[r²SCAN] ordered Mg0.2Cd0.8S0.2Te0.8(010) surface [Cm], film thickness 4.6 Å: average nearest-neighbor distance = 2.638 Å, slab thickness d between the centres of the outermost atoms = 3.141 Å, minimum atomic pair distance r_min = 2.466 Å
[TPSS] HfTi2GeO8 [Cmm2], neutral O vacancy (site 1 of 4), vs. pure elements, 24 atoms/cell (remark: doubtful: it includes the strain energy of another functional's geometry): ΔE_f = 4.00 eV
[r²SCAN] TiCrC2(11-20) surface [R-3m], film thickness 8.8 Å: mean density of states in a window of roughly ±0.2 eV centred on E_F = 0.430 states/eV per atom
[r²SCAN] Mn2IrGe [F-43m], As atom occupying a Ge lattice site, 1 out of 8: mean density of states in a window of roughly ±0.4 eV centred on E_F = 0.818 states/eV per atom, spin polarisation near the Fermi level = -37.66 %, total spin magnetic moment of the cell = 54.49 Bohr magnetons, maximum atom-resolved spin moment = 3.348 Bohr magnetons
[CHGNet 0.3.0+D3(BJ) (machine-learned potential)] WZ InP: volume per atom = 25.1 Å³ per atom [expt.: InP (F-43m): volume 25.41 Å³/atom (diffraction)]
[rev-vdW-DF2] Ba3Al3SiGe2 [R32]: mean density of states in a window of roughly ±0.4 eV centred on E_F = 0.482 states/eV per atom
[PW91] CdZn [P-6m2], (11-20) surface, 5.8 Å film (remark: doubtful: it includes the strain energy of another functional's geometry): surface energy = 0.36 J/m^2
[r²SCAN] YGaO3 [R3c]: electron band mass = 0.47 m_0
[HSE06@PBE] chalcopyrite MgSiAs2(110) surface, film thickness 6.3 Å: theoretical direct gap E_g,dir = 0.941 eV [expt.: bulk MgSiAs2 (I-42d): band gap 1.83 eV]
[RPBE] ordered AlP0.5As0.5(11-20) surface [R3m], film thickness 15.8 Å: electron affinity (EA) = 4.30 eV
[PBEsol] Mg6O5S [P2/m], neutral Mg vacancy (site 2 of 4), 24 atoms per supercell (remark: doubtful: the moment doesn't fit the electron count, so bands are partly filled on this k-mesh): total spin magnetic moment of the cell = 0.875 Bohr magnetons, maximum atom-resolved spin moment = 0.290 Bohr magnetons
[HSE06] ordered AlP0.2As0.8 [R3m]: theoretical energy band gap = 2.11 eV
[r²SCAN] Fe4Co(100) surface [C2/m], film thickness 3.5 Å (remark: doubtful): mean density of states in a window of roughly ±0.2 eV centred on E_F = 1.809 states/eV per atom
[PBEsol] KMgBi(100) surface [P4/nmm], film thickness 4.9 Å: surface energy = 0.39 J/m^2
[PBEsol] Ru2Pt [R32]: cell parameter a = 4.706 Å, lattice constant c = 13.01 Å
[PBE+D3(BJ)] 3R-MoSe2, 2D sheet, 4-layer stack (remark: doubtful): ionization potential = 4.77 eV
[rev-vdW-DF2] PtPdSi2 [Pmn21], neutral native Si interstitial, 32 atoms per supercell: mean density of states in a window of roughly ±0.4 eV centred on E_F = 0.313 states/eV per atom
[HSE06@PBE] GaP(110) surface, film thickness 11.7 Å: electron affinity (EA) = 3.93 eV [expt.: electron affinity 3.74 eV ((110) face, photoemission ionisation energy less the band gap)]
[LDA] PAsO4 [Pnma], sheet, 2 layers: cleaving energy = 0.99 J/m^2
[SevenNet-0+D3(BJ) (machine-learned potential)] ScSb3SeTe5 [Cm]: ΔE_f = -0.41 eV atom⁻¹
[LDA] PbGe [R-3m]: theoretical energy band gap = 0.00 eV
[r²SCAN] LaCu2Sn2 [P4/nmm], Sb atom occupying a Sn lattice site (5-fold site), x_Sb = 12.5%: cell parameter a = 4.477 Å, lattice constant c = 10.71 Å, avg. dopant–NN distance (5 neighbors) = 2.607 Å, lattice volume change on a per-atom basis = -0.077 %
[MACE-MPA-0 (machine-learned potential)] Ag2In3 [P-3m1]: volume per atom = 23.8 Å³ per atom
[PBEsol] Mn2CoNiP2 [P21/m], (010) surface, 5.1 Å film: average nearest-neighbor distance = 2.218 Å, slab thickness d between the centres of the outermost atoms = 3.594 Å, minimum atomic pair distance r_min = 2.111 Å